First-principles data

Q: What does GFN1-xTB (tight binding) give for HfZrTi2S8 (Pm, No. 6) (remark: doubtful: it relaxed to a cell whose proportions differ from the given one's by over 8%)?
A: The CBM effective mass is 3.91 m_0.

Task: estimate the PBEsol result for ScN (P6_3mc, No. 186) (at the lattice parameters of InN) (remark: without LO-TO splitting).
Answer: highest Γ-point phonon frequency 519 1/cm
Experimentally, ScN (Fm-3m) has a highest zone-centre phonon of 340.7 cm⁻¹ (film, spectroscopic ellipsometry).

Q: What does GW (G0W0 from PBEsol) give for SiC (P3m1, No. 156)?
A: The calculated bandgap energy is 2.59 eV.
Experiment gives SiC (4H) a band gap of 3.2 eV (approximate value).

Q: What does HSEsol give for ordered In0.75Ga0.25Se (I-42m, No. 121) (remark: doubtful: the step to a band edge, which was taken from another method's bands, may not hold here)?
A: The calculated bandgap energy is 0.00 eV.

Q: What does PET-MAD-S 1.6 (machine-learned potential) give for PbSiCSn (P3m1, No. 156)?
A: The lowest q = 0 optical phonon frequency ν_opt (minus sign if imaginary) is 19.50 1/cm.

Task: estimate the LDA result for AlSb (R-3m, No. 166).
Answer: density of states N(E) averaged over approximately EF ± 0.2 eV 0.522 states/eV per atom and Fermi velocity averaged over the Fermi surface 13.34 10⁵ m/s

Task: estimate the PBEsol result for a sheet of TaWTe4 (-1% biaxial strain in its plane).
Answer: density of states N(E) averaged over approximately EF ± 0.2 eV 0.665 states/eV per atom, strain-induced change in total energy 2.321 meV/atom and mean normal membrane stress (tension positive) -1.025 N/m

Q: What does PBEsol give for Al2NP (P3m1, No. 156) (biaxially strained by -1.2% in the (10-10) plane)?
A: The c-axis length is 5.708 angstrom, the density is 2.788 g/cm^3, the mean NN distance is 2.012 angstrom, the minimum distance from N to its nearest neighbors is 1.887 angstrom, the distance from nitrogen to the furthest atom in its first coordination sphere is 2.064 angstrom and the strain perpendicular to the (10-10) plane is 1.018 %.

Task: estimate the r2SCAN result for GaAlSb2 (C2/m) (+2% biaxial strain in the (001) plane, other dimensions held) (remark: doubtful: the k-mesh, or the interpolation on it, may be too coarse).
Answer: density of states N(E) averaged over approximately EF ± 0.2 eV 0.342 states/eV per atom and Fermi velocity averaged over the Fermi surface 9.727 10⁵ m/s

Task: estimate the LDA result for Janus SnSSe (P3m1) (+1.5% biaxial strain in the (0001) plane).
Answer: lowest q = 0 optical phonon frequency ν_opt (minus sign if imaginary) 148.8 1/cm

Q: What does PET-OMat-S (machine-learned potential) give for ordered Si0.5Ge0.2Sn0.3 (Cm, No. 8) (+3% (001) biaxial strain, out-of-plane dimension fixed)?
A: The strain-induced change in total energy is 18.08 meV/atom and the average of the two in-plane principal stresses (tension taken as positive) is 3.581 GPa.

Q: What does PBE give for ordered Hf0.5Zr0.5O2 (I4_1/a, No. 88)?
A: The lattice parameter along the a axis is 5.099 angstrom, the c-axis length is 10.51 angstrom, the density is 8.111 g/cm^3, the mean NN distance is 2.065 angstrom, the minimum distance from O to its nearest neighbors is 2.061 angstrom and the distance from oxygen to the furthest atom in its first coordination sphere is 2.082 angstrom.

Task: estimate the PBE result for NbWMo2 (Fm-3m, No. 225).
Answer: density of states N(E) averaged over approximately EF ± 0.2 eV 0.468 states/eV per atom, Fermi velocity averaged over the Fermi surface 6.985 10⁵ m/s, G_VRH 111.1 GPa, E_VRH 290.2 GPa, C11 444.9 GPa and C12 152.5 GPa

Task: estimate the PW91 result for LiLuO2 (I4_1/amd, No. 141).
Answer: calculated bandgap energy 3.95 eV

Task: estimate the HSE06@PBE result for In5AlN6 (R3, No. 146) (biaxially strained by -1.2% in the (0001) plane).
Answer: calculated bandgap energy 1.07 eV

Q: What does WC give for NaNbO3 (Amm2, No. 38) (-3% [010] uniaxial strain)?
A: The CBM effective mass is 0.48 m_0.